Cr2CuAgO4 in C2/m, [100]–[010] shear strain: +6.75% / r2SCAN0 / largest spin moment on one atom 2.914 μB
V2SiN2S2 in P-6m2 / MACE-MPA-0 (machine-learned potential) / shear modulus (Hill average) 67.30 GPa / Young's modulus (Hill average) 176.5 GPa / elastic constant C11 266.0 GPa / elastic constant C12 133.3 GPa / elastic constant C13 74.67 GPa / elastic constant C33 307.2 GPa
rocksalt ZnO in Fm-3m / MS2 / computed band gap 0.89 eV; vs experiment: ZnO (wurtzite, P63mc): band gap 3.35 eV (300 K, direct)
SiSn in P-3m1 / PBE / bulk modulus 50 GPa
VSbCl in P3m1, with the lattice vectors of TaSbCl / vdW-DF-cx / mean Fermi velocity 1.838 10⁵ m/s / largest spin moment on one atom 0.871 μB
Al2PAs in R3m / GW (G₀W₀@PBEsol) / computed smallest direct gap 2.919 eV
Sr2SbCl in P3m1 / PBEsol (remark: doubtful) / hole mass (harmonic mean over directions) 0.915 m_e
W3NbS8 in Imm2, biaxial ε∥ = -1%, (010) plane / rev-vdW-DF2 / volume 17.9 Å³/atom
Pt2NaS3 in R-3m / r²SCAN / density 6.856 g/cm³ / mean distance to the nearest neighbour 2.456 Å / lattice constant a 7.069 Å / lattice constant c 17.10 Å / mean distance from the Na site to its 6 nearest neighbours 3.060 Å
D019 Cd3Mg / PBEsol / lowest optical phonon at the zone centre (negative if imaginary) 69.07 cm⁻¹
rocksalt ZrN / PBEsol / elastic constant C44 121.5 GPa / Poisson's ratio (Hill average) 0.254 / longitudinal speed of sound in a polycrystal 8.063 km/s / transverse speed of sound in a polycrystal 4.629 km/s / elastic Debye temperature 672.6 K; vs experiment: C44 138 GPa (rock salt), Poisson's ratio 0.22 (sound velocity), Debye temperature 515 K (B1, calorimetric, computed per mole of metal atoms only, low-temperature specific heat)
AlSc4YN6 in Pm / PBEsol (remark: doubtful: the gap is so narrow that the bands may be crossed or inverted) / computed band gap 0.09 eV